Computed values

Crystal; Symmetry; System; Functional; Remark; Result; observed
NiCoSi4; C2/m; -; DFT-LDA; -; electronic density of states near the Fermi level (within about 0.4 eV) 0.203 states/eV per atom; -
WTaSSe3; P3m1; +1.5% biaxial strain in the (0001) plane, other dimensions held; PBE+D3(BJ); -; "nearest-neighbor distance averaged over all atoms 2.533 angstrom; min. Se–1NN distance 2.553 angstrom; maximum first-shell bond length around selenium 2.600 angstrom"; -
ZrNb2N3; P-3m1; -; MACE-MPA-0 (machine-learned potential); -; cell volume per atom 11.4 Å3/atom; -
ordered NiGe0.25Si0.75; Pm; on the lattice of Pt4GeSi3; DFT (PBE); -; electronic density of states near the Fermi level (within about 0.2 eV) 0.406 states/eV per atom; -
IrAl2; P4/mmm; -; WC; -; electronic density of states near the Fermi level (within about 0.4 eV) 0.334 states/eV per atom; -
Mn2InBiO6; R3; -; PBE+U; -; cell volume per atom 12.4 Å3/atom; -
bcc Nb; -; at 2 GPa; r2SCAN meta-GGA; -; bulk elastic modulus 188 GPa; Nb (bcc, Im-3m) at ambient pressure: bulk modulus 170 GPa
GeO2; P6422; -; r2SCAN meta-GGA; -; "density 3.546 g cm⁻³; nearest-neighbor distance averaged over all atoms 1.728 angstrom; lattice parameter along the a axis 5.369 angstrom; length of lattice vector c 5.889 angstrom; Ge-site bond length averaged over the 4 nearest neighbours 1.728 angstrom"; GeO2 (phase not stated): density 4.25 g/cm³
Sn2Cu3Ni3; Pmm2; -; PET-OMat-S (machine-learned potential); -; cell volume per atom 13.6 Å3/atom; -
CdI2-type SnSe2; -; -1.2% biaxial strain in the (0001) plane; revPBE+D3(BJ); -; cell volume per atom 24.4 Å3/atom; unstrained SnSe2 (P-3m1): volume 25.74 Å³/atom (diffraction)
B2 ScAl; Pm-3m; -1% biaxial strain in the (001) plane; DFT (PBEsol); -; "density 3.208 g cm⁻³; nearest-neighbor distance averaged over all atoms 2.892 angstrom; min. Sc–1NN distance 2.892 angstrom; maximum first-shell bond length around scandium 2.892 angstrom; ε⊥ (normal to the (001) plane) 1.570 %"; -
chalcopyrite MgSiAs2; -; -; SevenNet-l3i5 (machine-learned potential); without LO-TO splitting; ω_max(Γ) 355 cm-1; -
AlMn; Pm-3m; -; DFT (PBE); not the ground state; formation energy per atom -0.11 eV/atom; AlMn (phase not stated): formation enthalpy -43.4 kJ/mol, or -0.225 eV/atom
Ga2AlAs3; Cm; -1.5% uniaxial strain along [100]; MACE-MPA-0 (machine-learned potential); -; "total energy per atom referenced to zero strain 1.588 meV atom⁻¹; uniaxial tensile stress (negative in compression) -1.439 GPa"; -
GeSi3C3Sn; Cm; +3% uniaxial strain along [100], other dimensions held; B3LYP; -; calculated lowest direct bandgap 1.350 eV; -
Ti3TaC4; Pm-3m; -; DFT (PBEsol); -; "ν_VRH 0.207; longitudinal wave velocity of the polycrystalline aggregate 8.747 km s⁻¹; transverse sound velocity vt of the polycrystalline aggregate 5.319 km s⁻¹; elastic-constant Debye temperature TD 805.8 K"; -